Computed values

orthorhombic CsRb2AuF4 (Imm2) / DFT (PBEsol) / m_e*: 0.76 m₀
tetragonal In3TiRh4 (P4/mmm) / DFT (r2SCAN) (remark: without LO-TO splitting) / highest-frequency Γ mode without LO–TO splitting: 238 1/cm
α-ZnP2 (P4_32_12), (001)-plane biaxial strain: +3%, cell clamped out of plane / DFT (PBEsol) / calculated E_gap: 1.33 eV; vs observed: unstrained ZnP2 (P43212): band gap = 2.1 eV (single crystal, indirect gap)
Ga2AlN2P (Imm2) / hybrid DFT (HSE06) / longest Ga bond length in the first coordination shell: 2.019 Å
trigonal B3P2Sb (P3m1) / DFT (r2SCAN) / K_0: 140 GPa
MgZnY4O8 (F-43m) / MACE-MPA-0 (machine-learned potential) / K_0: 127 GPa
cubic MgTiCuZn (F-43m), (110)-plane biaxial strain: +3%, cell clamped out of plane / DFT (r2SCAN) / lowest optical-branch frequency at the BZ center (negative for an imaginary mode): 99.12 1/cm
trigonal Cs2RbI3 (P-3m1) / AM05 / calculated E_gap: 3.93 eV